Calculated properties

Compound, Symmetry, System, Method, Remark, Result, expt.
Ca2VI6, #162, -, vdW-DF2, doubtful, electron effective mass 2.94 m_e, -
ordered Cd0.4Zn0.6Se, #119, -, r2SCAN+rVV10, -, volume 24.7 Å³/atom, -
Cd3HgF8, Pm, -, r2SCAN+SOC, doubtful, hole mass (harmonic mean over directions) 5.614 m_e, -
ScPd2Mg2, P-3m1, -, LDA, -, formation energy -0.63 eV/atom, -
TaMo8, #139, at 4.5 GPa, HSE06, without LO-TO splitting, highest zone-center phonon 301 cm-1, -
ScMgPd6, #123, -, r2SCAN, -, density of states within about 0.2 eV of the Fermi level 0.883 states/eV per atom, -
ordered PbCaI0.5Br3.5, #8, -, rVV10, -, volume 35.1 Å³/atom, -
Ga3BNAs3, #38, -, PBEsol, -, lattice constant a 3.600 Å; lattice constant b 7.336 Å; lattice constant c 10.41 Å; density 5.543 g/cm³; mean distance to the nearest neighbour 2.036 Å, -
GaBiTeSe, Cm, -, r2SCAN, doubtful, electron effective mass 0.15 m_e, -
molybdenum dinitride, #187, at 16 GPa, TASK, -, theoretical band gap 1.16 eV, -
B1 magnesium selenide, -, +5.4% shear strain between [110] and [001], SCAN+rVV10, -, energy relative to the unstrained cell 9.137 meV/atom; shear stress 2.673 GPa, -
CaMgPH, R-3m, +2% biaxial strain in the (11-20) plane, HSE06, -, "theoretical smallest direct gap 3.022 eV; energy relative to the unstrained cell 4.763 meV/atom; mean in-plane stress, positive in tension 1.993 GPa", -
MgZnYSi2, #47, -, PBEsol, -, theoretical band gap 0.00 eV, -
Cd2MnS3, P63mc, "+3% biaxial strain in the (11-20) plane, other dimensions held", r2SCAN+rVV10, not the ground state, largest spin moment on one atom 4.519 μB, -
PdCu, #166, -, HISS, -, volume 13.5 Å³/atom, PdCu (Pm-3m): volume 13.34 Å³/atom (diffraction)
Sr2BaAl, #99, -, HISS, -, bulk modulus 16 GPa, -